VZn7 [Fm-3m], Mo substituting for V, 1 in 4 / r2SCAN-L (remark: doubtful) / density of electronic states g(E) within roughly 0.4 eV on either side of the Fermi level 0.354 states/eV per atom
MgHf2C [R-3m], Si substituting for C, 1 in 13 / MVS / density of electronic states g(E) within roughly 0.4 eV on either side of the Fermi level 0.385 states/eV per atom
cubic Cu1 Ni4 Ti1 [F-43m], Cu-site Fe, on 1 of 4 sublattice sites / vdW-DF-C09 / density of electronic states g(E) within roughly 0.4 eV on either side of the Fermi level 0.888 states/eV per atom / spin polarisation of the electronic states near the Fermi level -22.04 % / total spin moment m<sub>s</sub> of the cell 3.776 μB / maximum spin magnetic moment on a single atom 2.845 μB
tetragonal ZnV<sub>2</sub>O<sub>4</sub> / DFT (PBEsol) / density of electronic states g(E) within roughly 0.4 eV on either side of the Fermi level 0.613 states/eV per atom / maximum spin magnetic moment on a single atom 1.342 μB [experiment: ordered moment = 0.65 μB (for V, 1.8 K, neutron powder diffraction)]
LiNiH3 [Pm-3m], O substituting for H, 1 in 24 / DFT (r2SCAN) / density of electronic states g(E) within roughly 0.4 eV on either side of the Fermi level 0.157 states/eV per atom
Hf3Ti2N5 [I4/mmm] / HSEsol / density of electronic states g(E) within roughly 0.4 eV on either side of the Fermi level 0.329 states/eV per atom
orthorhombic copper germanium sulfide [Imm2], Ge-site Si, on 1 of 5 sublattice sites / DFT (PBEsol) / density of electronic states g(E) within roughly 0.4 eV on either side of the Fermi level 0.141 states/eV per atom
triclinic Nb5 Ni4 P4 [P-1] / r2SCAN-L / density of electronic states g(E) within roughly 0.4 eV on either side of the Fermi level 0.491 states/eV per atom
orthorhombic As1 P1 Ru2 Y1 [Fmm2] / DFT (PBEsol) / density of electronic states g(E) within roughly 0.4 eV on either side of the Fermi level 0.390 states/eV per atom
rhombohedral Al5 Cu2 [R-3m], Al-site In (next to 12 Al), on 1 of 35 sublattice sites / r2SCAN+rVV10 / density of electronic states g(E) within roughly 0.4 eV on either side of the Fermi level 0.329 states/eV per atom
A15 Cr<sub>3</sub>Ir, Ir-site Zn, on 1 of 8 sublattice sites / DFT (PBEsol) / density of electronic states g(E) within roughly 0.4 eV on either side of the Fermi level 1.260 states/eV per atom
orthorhombic Al1 Cu3 Zr2 [Fmmm] / r2SCAN-L / density of electronic states g(E) within roughly 0.4 eV on either side of the Fermi level 0.603 states/eV per atom